## AlP5Si2 in Cc
DFT-r2SCAN results
ΔEf: -0.26 eV atom⁻¹

## Pd5HgP in P4/mmm
DFT-r2SCAN results
V/N: 15.7 Å³ per atom

## barium iron oxide Ba4Fe4O9 in Fmmm
r²SCAN+U results
density: 5.80 g cm⁻³

## potassium cadmium phosphide KCdP in P63/mmc
r²SCAN+rVV10 results
theoretical bandgap: 0.77 eV

## C14 SrMg2 in P63/mmc
DFT-r2SCAN results
density: 2.40 g cm⁻³
energy relative to competing phases: -42 meV atom⁻¹
atomization energy per atom: 1.85 eV atom⁻¹
density of states at the Fermi level: 0.67 per eV per atom

## Ba2CePtO6 in Fm-3m
DFT-r2SCAN results
density: 7.81 g cm⁻³
energy relative to competing phases: -56 meV atom⁻¹
atomization energy per atom: 5.72 eV atom⁻¹

## elpasolite Cs2LiYCl6 in Fm-3m
PBE0 results
V/N: 29.3 Å³ per atom
experiment: volume 28.82 Å³/atom (diffraction)

## cesium silver oxide CsAg3O2 in P-3m1
DFT-r2SCAN results
theoretical bandgap: 1.65 eV

## Be5SiAs2 in I-4m2
DFT-r2SCAN results
ΔEf: 0.00 eV atom⁻¹

## rubidium iron oxide Rb2Fe4O7 in P-31m
r²SCAN+U results
V/N: 12.8 Å³ per atom

## Y2SnSe5 in Amm2
r²SCAN+rVV10 results
density: 5.97 g cm⁻³
energy relative to competing phases: 147 meV atom⁻¹
atomization energy per atom: 4.60 eV atom⁻¹
density of states at the Fermi level: 0.14 per eV per atom

## lithium cadmium zinc antimonide Li2CdZnSb2 in I-42d
r²SCAN+rVV10 results
net magnetic moment μ: 0.00 μB per atom

## iron vanadium oxide Fe3VO6 in R3
r²SCAN+U results
density: 5.15 g cm⁻³

## GdPdIn intermetallic in P-62m
DFT-r2SCAN results
net magnetic moment μ: 2.50 μB per atom

## BBe2CN in R3m
DFT-HSE06 results
theoretical bandgap: 1.95 eV

## uranium platinum arsenide UPtAs in C2/m
DFT-r2SCAN results
net magnetic moment μ: 0.96 μB per atom